{"compound": "ordered Hf0.5Ti0.5O2", "space_group": "No. 13", "system": "(0 0 1) facet, 10.3-Å-thick slab", "method": "r2SCAN meta-GGA", "calculated minimum vertical band gap [eV]": 2.646}
{"compound": "ordered Ga0.2Al0.8Sb", "space_group": "No. 44", "method": "DFT (PBEsol)", "calculated minimum vertical band gap [eV]": 1.048, "experimental value": "Ga0.2Al0.8Sb (alloy, F-43m): band gap 1.49 eV (300 K, cast ingot, p-type 8.6e17 to 2.8e18 cm-3, optical)"}
{"compound": "Cu2O", "space_group": "No. 224", "system": "(1 1 1) facet, 12.2-Å-thick slab", "method": "DFT (PBE)", "calculated minimum vertical band gap [eV]": 0.473, "experimental value": "bulk Cu2O (Pn-3m): band gap 2.1 eV (298 K)"}
{"compound": "4H-CdI2", "system": "nanosheet, layer count 1", "method": "r2SCAN+D3(BJ)", "calculated minimum vertical band gap [eV]": 3.119, "experimental value": "CdI2 (P63mc): smallest direct gap 3.8 eV (at an unstated temperature, by optical reflectivity, on a single crystal)"}
{"compound": "TaVO5", "space_group": "No. 31", "system": "(1 0 0) facet, 3.8-Å-thick slab", "method": "HSEsol", "calculated minimum vertical band gap [eV]": 3.714}
{"compound": "ordered Sn0.25Si0.75", "space_group": "No. 42", "method": "DFT (PBE)", "remark": "doubtful: the gap is so narrow that the bands may be crossed or inverted", "calculated minimum vertical band gap [eV]": 0.298}
{"compound": "orthorhombic tridymite (SiO2)", "space_group": "No. 20", "method": "DFT (PBE)", "calculated minimum vertical band gap [eV]": 6.857, "experimental value": "SiO2 (P42/mnm): optical gap 8.75 eV (single crystal, 290 K, optical absorption threshold)"}
{"compound": "chalcopyrite MgSnAs2", "method": "HSE06@PBE", "calculated minimum vertical band gap [eV]": 0.963}
{"compound": "HfSiO4", "space_group": "No. 216", "method": "PBE0@PBE", "calculated minimum vertical band gap [eV]": 7.148}
{"compound": "zincblende GaN", "system": "(1 1 0) facet, 4.9-Å-thick slab", "method": "r2SCAN meta-GGA", "calculated minimum vertical band gap [eV]": 2.047, "experimental value": "bulk GaN (zincblende, F-43m): band gap 3.3 eV (0 K, direct)"}
{"compound": "SnSSe", "space_group": "No. 8", "system": "nanosheet, layer count 1", "method": "HSE06@PBE", "calculated minimum vertical band gap [eV]": 1.619}
{"compound": "In5As2Sb3", "space_group": "I-4m2", "system": "(100) surface, 6.9 Å film", "method": "DFT (PBE)", "calculated minimum vertical band gap [eV]": 0.457, "experimental value": "bulk InAs0.4Sb0.6 (alloy, F-43m): optical gap 0.1 eV (298 K, approximate composition of gap minimum; may be raised by Moss-Burstein shift, optical absorption)"}
{"compound": "SnSi5", "space_group": "No. 44", "system": "(0 1 0) facet, H-terminated 5.9 Å slab", "method": "DFT-LDA", "calculated minimum vertical band gap [eV]": 1.068}
{"compound": "CsRbSnBr6", "space_group": "No. 216", "system": "(1 1 0) facet, 3.9-Å-thick slab", "method": "PBE+D3(BJ)", "calculated minimum vertical band gap [eV]": 1.934}
{"compound": "SnHfS3", "space_group": "No. 62", "system": "(0 1 0) facet, 3.7-Å-thick slab", "method": "DFT (PBEsol)", "calculated minimum vertical band gap [eV]": 2.035}
{"compound": "In2GaAs3", "space_group": "No. 119", "system": "(1 0 0) facet, 6.2-Å-thick slab", "method": "PBEsol+D3", "calculated minimum vertical band gap [eV]": 0.837}